- La₂NiSnO₆ (P4/mmm): PBEsol net magnetic moment 0.06 μB/atom
- VB₃ (R-3m), -0.8% uniaxial strain along [1-100]: PBEsol volume 7.6 Å³/atom
- C28H14O6 (P21/c), at 8 GPa: LDA mean electron effective mass 1.51 m_e
- LaAlF₆ (Fm-3m): HSE06+BSE (remark: doubtful) binding energy of the lowest direct exciton 2.871 eV, energy of the lowest bright exciton 6.571 eV, refractive index at 589 nm with excitons 1.417
- InFeIr₂ (Fm-3m): LDA net magnetic moment 1.06 μB/atom
- Hg₂GeTe₄ (I-42m): evGW0@r2SCAN theoretical smallest direct gap 1.317 eV, median energy of the optical transitions 3.897 eV; vs observed: Hg2GeTe4 (I-4): band gap 0.4 eV (polycrystal, Goldsmid-Sharp estimate from the measured Seebeck maximum)
- ZnZrO₃ (zinc zirconate) (I4/mcm): PBEsol theoretical band gap 0.65 eV
- ZrTeSe₄ (C2/m), +1.5% biaxial strain in the (100) plane: r2SCAN+D3(BJ) mean electron effective mass 0.14 m_e
- MnTiF₆ (manganese fluorotitanate) (R-3): PBEsol+DMFT largest lasting moment of a d shell in the paramagnet 4.898 μB, largest instantaneous moment of a d shell 4.908 μB
- PtRuF₆ (P312): HSE06 largest spin moment on one atom 0.656 μB
- NbMnFe (Imma), -1% uniaxial strain along [100]: PBEsol volume 12.4 Å³/atom
- ordered In₀.₄Ga₀.₆P (Cm): PBEsol hole mass (harmonic mean over directions) 0.183 m_e
- MoGaO₂ (R-3m): PET-MAD-S 1.6 (machine-learned potential) bulk modulus 161 GPa
- Ti10ON (P-1), +2% uniaxial strain along [001]: r2SCAN lattice constant a 5.071 Å, lattice constant b 5.563 Å, lattice constant c 7.727 Å, density 4.670 g/cm³, mean distance to the nearest neighbour 2.068 Å, shortest distance from Ti to its first shell of neighbours 2.055 Å
- Ti₂W₂Co₂NiPt (Cmmm): r2SCAN density of states within about 0.2 eV of the Fermi level 0.887 states/eV per atom
- Fe₃Co₄Mn₃ (P3m1), on the lattice of Fe3Co4Pd3: optB86b-vdW net magnetic moment 2.41 μB/atom
- Ta₂W₃ (I4/mmm): r2SCAN formation energy -0.11 eV/atom
- Ru2AgCu3 (Amm2): PET-OMat-S (machine-learned potential) formation energy 0.44 eV/atom
- BaBe₂ZnB₂O₆F₂ (P-3): HSE06 lattice constant a 4.597 Å, lattice constant c 7.783 Å, density 4.388 g/cm³, mean distance to the nearest neighbour 1.595 Å, shortest distance from Ba to its first shell of neighbours 2.707 Å, longest distance from Ba to its first shell of neighbours 3.055 Å; vs observed: a = 4.6, c = 7.704 Å (293 K, X-ray diffraction)
- Ni₈Zn (I4/mmm), +1% uniaxial strain along [110]: PBEsol density of states within about 0.2 eV of the Fermi level 1.558 states/eV per atom, spin polarisation near the Fermi level -69.30 %, largest spin moment on one atom 0.511 μB, energy relative to the unstrained cell 0.556 meV/atom, uniaxial stress, positive in tension 1.595 GPa
- TaTiMoPd (P4mm), +3% shear strain between [100] and [001]: BEEF-vdW density of states within about 0.2 eV of the Fermi level 0.820 states/eV per atom, mean Fermi velocity 3.348 10⁵ m/s, energy relative to the unstrained cell 2.755 meV/atom, shear stress 1.765 GPa
- Bi₂O₂Se (bismuth oxyselenide) (I4/mmm), +0.75% shear strain between [001] and [100]: HISS+SOC (remark: doubtful) hole mass (harmonic mean over directions) 0.449 m_e; vs observed: unstrained Bi2O2Se (I4/mmm): hole mass 0.3 m_e (single crystal, transverse, ARPES)
- C8H8BrNO2 (P21), +6.75% shear strain between [100] and [010]: r2SCAN+D3(BJ) energy relative to the unstrained cell 0.786 meV/atom, shear stress 0.378 GPa
- Sc₂MnCuIn₄ (Amm2): PBEsol net magnetic moment 0.31 μB/atom